{"compound": "GeTe", "space_group": "F-43m", "method": "rev-vdW-DF2", "energy difference ΔE vs. the rock salt (B1) structure [meV atom⁻¹]": 292.5}
{"compound": "PdPtCo₂", "space_group": "Cmmm", "system": "-1% axial strain in the [001] direction", "method": "GGA-PBE", "density of states within about 0.2 eV of the Fermi energy [states/eV per atom]": 1.166, "average v_F [10⁵ m/s]": 3.205, "spin polarization near the Fermi level [%]": -68.94, "maximum local spin moment [μ_B]": 1.903, "tension-positive uniaxial stress [GPa]": -3.199}
{"compound": "CoFeTaSc", "space_group": "P4mm", "method": "GGA-PBE", "magnetic moment [μ_B/atom]": 0.25}
{"compound": "LiInSe", "space_group": "P4/mmm", "method": "MACE-MPA-0 (machine-learned potential)", "isotropic shear modulus μ (Hill approximation) [GPa]": 7.08, "E_Hill [GPa]": 19.26, "C11 [GPa]": 36.46, "C12 [GPa]": 19.82, "C13 [GPa]": 1.52, "C33 [GPa]": 95.69}
{"compound": "ordered AlP₀.₄As₀.₄Sb₀.₂", "space_group": "I-4m2", "method": "MACE-MPA-0 (machine-learned potential)", "C44 [GPa]": 49.38, "Poisson's ratio (Hill)": 0.303, "empirical Vickers hardness estimate [GPa]": 5.515, "longitudinal sound velocity v_l (polycrystalline) [km s⁻¹]": 6.221, "polycrystalline transverse sound velocity [km s⁻¹]": 3.305, "Debye temperature from elastic constants [K]": 385.2}
{"compound": "ordered In₀.₇₅Ga₀.₂₅S", "system": "nanosheet, in-plane strain: -0.5%, biaxial", "method": "HSE03", "computed E_g [eV]": 2.74}
{"compound": "Al₅BAs₆", "space_group": "P3m1", "method": "GGA-PBEsol", "mean atomic volume [Å³ per atom]": 21.4}
{"compound": "kagome FeSn", "space_group": "P6/mmm", "method": "GGA-PBEsol", "remark": "not the ground state", "density of states within about 0.2 eV of the Fermi energy [states/eV per atom]": 0.897, "spin polarization near the Fermi level [%]": -21.68, "maximum local spin moment [μ_B]": 1.705, "experiment": "ordered moment 1.55 μB (for Fe, 4.2 K)"}
{"compound": "Sn₂LaNaO₆", "space_group": "P4/mmm", "method": "GGA-PBEsol", "isotropic shear modulus μ (Hill approximation) [GPa]": 79.26, "E_Hill [GPa]": 204.0, "C11 [GPa]": 300.9, "C12 [GPa]": 74.39, "C13 [GPa]": 97.17}
{"compound": "TiSnSr₂O₆", "space_group": "Pmm2", "method": "GGA-PBEsol", "remark": "doubtful", "average electron effective mass [m₀]": 1.04}
{"compound": "NiCoFe₂", "space_group": "P4/mmm", "method": "WC", "remark": "doubtful: it includes the strain energy of another functional's geometry", "enthalpy of formation [eV atom⁻¹]": 0.04}
{"compound": "NaCl-type SnSb", "system": "(001)-plane biaxial strain: +0.8%", "method": "PBE+D3(BJ)", "softest optical mode frequency at q = 0 (negative if unstable) [cm^-1]": 68.45}
{"compound": "La2ScVO6", "space_group": "P4/mmm", "system": "on the lattice of La2ScAlO6", "method": "GGA-PBE", "magnetic moment [μ_B/atom]": 0.20}
{"compound": "Mn₂PVS₆", "system": "nanosheet", "method": "GGA-PBE", "remark": "doubtful", "electron work function [eV]": 5.18}
{"compound": "FeMn2Sn", "space_group": "Fm-3m", "method": "revPBE", "magnetic moment [μ_B/atom]": 2.04, "experiment": "FeMn2Sn (alloy, P63/mmc): saturation moment per atom 1.045 μB (5 K, neutron powder diffraction)"}
{"compound": "KCu3O2", "space_group": "R-3m", "method": "LDA (VWN)", "computed minimum direct energy gap [eV]": 1.540}